DFT results

Ga2 Y1 [P6/mmm] was studied in RPBE, where its volume per atom equals 21.8 Å³ per atom. Measurements on Ga2 Y1 (P6/mmm) find a volume of 21.05 Å³/atom (diffraction).
Ba1 O5 Sm2 Zn1 [Pnma] was studied in r²SCAN0, where its volume per atom equals 14.4 Å³ per atom. When it is measured, the volume is 14.64 Å³/atom (diffraction).
Ca2CuO3 [Immm] was studied in r²SCAN+D4, Reuss's bound, as under hydrostatic pressure, where its compression modulus equals 122 GPa.
perovskite BaZrS3 [Pnma] was studied in GGA-PBEsol, where its unit cell dimension a equals 7.074 Å and its cell length c equals 6.927 Å. As measured, it has a = 7.056, b = 9.962, c = 6.996 Å (distorted perovskite (GdFeO3 type), single crystal, 100 K, Pnma setting, single-crystal X-ray diffraction, on the paper's own axes).
Within HSE06 hybrid DFT, gahnite (zinc aluminate) is found to have a compression modulus of 211 GPa. Measurements on it find a bulk modulus of 211 GPa (polycrystal).
Within r²SCAN0, F1 O5 Pb1 Se1 V1 [Pbca] (r2SCAN-optimized structure) is found to have a calculated VBM–CBM gap of 4.97 eV. As measured, F1 O5 Pb1 Se1 V1 (orthorhombic) has a band gap of 2.69 eV.
Within r²SCAN+D3, B20 MnSi [P213] is found to have a spin moment of manganese of 2.16 Bohr magnetons. Measurements on it find an ordered moment of 0.4 μB (for Mn, roughly, in the limit of 0 K).
fluorite-type strontium difluoride was studied in r²SCAN0, where its ω_TO(Γ) equals 226 cm-1. In experiments on SrF2 (Fm-3m), the zone-centre TO phonon is 217 cm⁻¹ (fluorite, infrared-active F1u mode).
Within vdW-DF2, NaLiHSiB3O8 [P21/c] is found to have a calculated E_g^dir of 5.05 eV.
Within vdW-DF2, gadolinium ferroborate [R32] (remark: in its own antiferromagnetic order) is found to have a net spin moment of 0.00 μB/atom.
Within rVV10, tetraindium tritelluride [Pnnm] is found to have a unit cell dimension a of 13.105 Å, a b-axis lattice constant of 16.034 Å and a cell length c of 4.556 Å. Experiment gives In4Te3 (Pnnm) a = 12.749 Å (single crystal, single-crystal X-ray diffraction, on the paper's own axes).
CeTe3 [Cmcm] was studied in r²SCAN+D3, where its unit cell dimension a equals 4.390 Å, its b-axis lattice constant equals 26.100 Å and its cell length c equals 4.385 Å. Measurements on it find b = 26.02 Å (single crystal, X-ray diffraction, on the paper's own axes).